DFT results

* tetragonal Li₂Hf₃Os₂In₂ (I4/mmm, tetragonal): r²SCAN heat of formation -0.47 eV atom⁻¹
* tetragonal MnNbO₄ (I4₁md, tetragonal): derived from a Pourbaix diagram (r2SCAN+U, with tabulated energies of ions and oxides) worst-case Pourbaix instability ΔG_pbx normalised per manganese atom (pH = 0, E = 1.23 to 1.8 V) 1.53 eV
* monoclinic Rb₂AgPdI₆ (P2₁/c, monoclinic): r2SCAN+rVV10 heat of formation -0.82 eV atom⁻¹
* orthorhombic RhPtAs (Pnma, orthorhombic): r²SCAN net magnetic moment μ 0.00 μ_B/atom
* tetragonal Rb₄(O₂)Br₂ (I4/mmm, tetragonal): G0W0@HSE06 min. Eg^dir (G0W0, HSE06 start) 4.70 eV, smallest vertical gap relative to the band gap Eg, both from HSE06-based G₀W₀ 0.45 eV
* rhombohedral Cd₂Ga₃CrO₈ (R-3m, rhombohedral): r2SCAN+U crystallographic density Dx 6.37 g cm⁻³, energy relative to competing phases 0 meV/atom
* hexagonal Zr₃Al₃C₅ (P-6m2, hexagonal): r²SCAN V/N 12.2 A^3/atom
* tetragonal Pb₃SnTe₄ (P4/mmm, tetragonal): HSE06 theoretical minimum direct energy gap 0.71 eV
* Th3Pd5-type Y₃Si₅: r²SCAN heat of formation -0.70 eV atom⁻¹
* tetragonal ordered Fe₃Ge₀.₅Si₀.₅ (P4/mmm, tetragonal): r²SCAN crystallographic density Dx 8.22 g cm⁻³, energy of cohesion 4.62 eV atom⁻¹
* Pu3Ga4Al5 (P4/mmm): r²SCAN crystallographic density Dx 8.22 g cm⁻³, energy of cohesion 3.67 eV atom⁻¹, DOS at the Fermi level 0.72 per eV per atom
* Pd5PtBi4 (Pmm2): r²SCAN heat of formation -0.22 eV atom⁻¹
* triclinic AgTiCl₆ (P-1, triclinic): r2SCAN+U+rVV10 theoretical electronic band gap 0.00 eV
* tetragonal CaCd₂Si₂ (I4/mmm, tetragonal): r²SCAN net magnetic moment μ 0.00 μ_B/atom
* K2AlF5 (P4/mmm): r2SCAN+rVV10 crystallographic density Dx 2.66 g cm⁻³, energy relative to competing phases 22 meV/atom, energy of cohesion 4.81 eV atom⁻¹; vs experiment: K2AlF5 (K2AlF5-3, orthorhombic Pbcn): density = 2.97 g/cm³ (single crystal, 293 K, X-ray density, single-crystal X-ray diffraction)
* tetragonal CsCd₄As₃ (P4/mmm, tetragonal): PBE crystallographic density Dx 5.79 g cm⁻³, energy relative to competing phases -15 meV/atom, energy of cohesion 1.84 eV atom⁻¹